Calculations on selenium(IV) oxide (SeO₂) [P4₂/mbc] with r2SCAN+rVV10 yield a median energy of optical excitations of 7.209 eV.

Calculations on ordered Rb₁.₅K₀.₅CaPb [Pm] (+0.5% biaxial strain in the (100) plane) with optB88-vdW yield a theoretical band gap of 0.00 eV.

With r2SCAN+rVV10, we obtain for ordered Hf₀.₅Zr₀.₅CuGa [P3̄m1] (remark: doubtful: the cells may differ in a second way, such as a distortion that only some of them made, so their differences needn't come from the stated change) a relative energy vs. the P6̄m2 ordering with 50% heteroatomic pairs of -3.767 meV/atom.

With DFT-LDA, we obtain for MnRu [P4/mmm] a theoretical band gap of 0.00 eV.

With HSE, we obtain for Ni₃Co [P6̄m2] (+0.5% biaxial strain in the (0001) plane) a net magnetization of 1.11 μ_B/atom. Measurements on unstrained Ni3Co (alloy, Fm-3m) find a saturation moment per atom of 0.9625 μB (magnetic induction).

Calculations on Hf3NbC3N [Amm2] with PET-MAD-S 1.6 (machine-learned potential) yield a lowest zone-center optical phonon frequency (negative if imaginary) of 115.2 cm-1.

With WC, we obtain for TiScN₂ [P4/mmm] (on the lattice of ScZrN2) a DOS within ~0.2 eV of EF of 0.349 states/eV per atom and a mean magnitude of the group velocity on the Fermi surface of 5.546 10⁵ m/s.

Calculations on C₁₀H₆As₄S₄ [Fmmm] with r2SCAN+D3(BJ)-ATM yield a formation enthalpy of 0.22 eV/atom.

With vdW-DF2, we obtain for tetragonal perovskite potassium niobium oxide (+1.8% shear strain between [110] and [001]) (remark: doubtful: the cells may differ in a second way, such as a distortion that only some of them made, so their differences needn't come from the stated change) an electron effective mass m* of 0.58 m0.

Calculations on C₄F₆ [R3̄m] with r2SCAN+D3(BJ) yield a mean atomic volume of 13.6 A^3/atom.

Calculations on MoNb₂SiGe₅ [C2] with r²SCAN yield a Debye temperature derived from elastic moduli of 522.5 K.

Calculations on NpSi [P2₁/m] (+4.5% biaxial strain in the (100) plane) with DFT-LDA yield a DOS within ~0.4 eV of EF of 2.424 states/eV per atom and a maximum local spin moment of 3.165 Bohr magnetons.